{"compound": "Ag₃Rh₃Ir₆Al₄", "space_group": "Cm", "system": "2 GPa", "method": "r²SCAN", "mean atomic volume [Å^3/atom]": 14}
{"compound": "Sb₃Se₃O₂", "space_group": "I4/mmm", "method": "r²SCAN+D3(BJ)", "mean atomic volume [Å^3/atom]": 21}
{"compound": "Sc₂LiAgTe₄", "space_group": "Ima2", "method": "HSE06", "mean atomic volume [Å^3/atom]": 27}
{"compound": "Ga₃Se₂S", "space_group": "P3m1", "method": "PET-OMAD-S+D3(BJ) (machine-learned potential)", "mean atomic volume [Å^3/atom]": 22}
{"compound": "lithium gallium disulfide", "space_group": "Pmn2₁", "method": "PBEsol", "mean atomic volume [Å^3/atom]": 20, "observed": "LiGaS2 (Pna21): volume 20.01 Å³/atom (diffraction)"}
{"compound": "OBr2", "space_group": "I41/amd", "system": "at 0.5 GPa", "method": "rev-vdW-DF2", "mean atomic volume [Å^3/atom]": 22}
{"compound": "Co₄AsP₃Se₄", "space_group": "Cm", "method": "PET-MAD-S 1.6 (machine-learned potential)", "mean atomic volume [Å^3/atom]": 15}
{"compound": "C10H4Bi2S2", "space_group": "P21/c", "method": "r²SCAN+D3(BJ)", "mean atomic volume [Å^3/atom]": 14}
{"compound": "ordered Mo₀.₅W₀.₅Co₂Ni", "space_group": "Cmmm", "system": "under biaxial strain of -1.2% in the (010) plane", "method": "MACE-MPA-0 (machine-learned potential)", "mean atomic volume [Å^3/atom]": 12}
{"compound": "ordered Cd₀.₂Mg₀.₈S₀.₆Te₀.₄", "space_group": "Imm2", "method": "PBEsol", "mean atomic volume [Å^3/atom]": 27}
{"compound": "SnHfO₄", "space_group": "Cc", "method": "PBEsol", "mean atomic volume [Å^3/atom]": 29}
{"compound": "zirconium oxide", "space_group": "P3₁21", "method": "PBEsol", "mean atomic volume [Å^3/atom]": 25, "observed": "ZrO2 (P21/c): volume 11.73 Å³/atom (298 K, diffraction)"}
{"compound": "AuCu₇", "space_group": "Fm-3m", "method": "WC", "mean atomic volume [Å^3/atom]": 12}
{"compound": "strontium orthovanadate", "space_group": "C2/m", "method": "r²SCAN", "mean atomic volume [Å^3/atom]": 14, "observed": "Sr3V2O8 (R-3m): volume 14.10 Å³/atom (diffraction)"}
{"compound": "R-12", "space_group": "Fdd2", "system": "2 GPa", "method": "rev-vdW-DF2", "mean atomic volume [Å^3/atom]": 17}
{"compound": "Ba2HfSe4", "space_group": "I4/mmm", "method": "PBEsol", "mean atomic volume [Å^3/atom]": 30}
{"compound": "La₆Bi₃PS₂", "space_group": "C2/m", "method": "HSE06", "mean atomic volume [Å^3/atom]": 31}
{"compound": "SrSc2HfO6", "space_group": "P4/mmm", "method": "r²SCAN", "mean atomic volume [Å^3/atom]": 13}
{"compound": "TaC₂", "space_group": "P6/mmm", "method": "r²SCAN", "mean atomic volume [Å^3/atom]": 9}
{"compound": "ordered Mg₀.₅Cd₀.₅S", "space_group": "P4/mmm", "system": "6 GPa", "method": "PBEsol", "mean atomic volume [Å^3/atom]": 18}
{"compound": "Ta₂Pd", "space_group": "I4/mcm", "method": "EAM (force field)", "mean atomic volume [Å^3/atom]": 18}
{"compound": "Ta₂Fe₃Ni₄", "space_group": "C2/m", "method": "PBEsol", "mean atomic volume [Å^3/atom]": 12}
{"compound": "Co₅NiSi₆", "space_group": "C2/m", "method": "MACE-MPA-0 (machine-learned potential)", "mean atomic volume [Å^3/atom]": 11}
{"compound": "Y₂Fe₂In", "space_group": "Cmmm", "system": "under biaxial strain of -1.6% in the (010) plane", "method": "r²SCAN+rVV10", "mean atomic volume [Å^3/atom]": 20}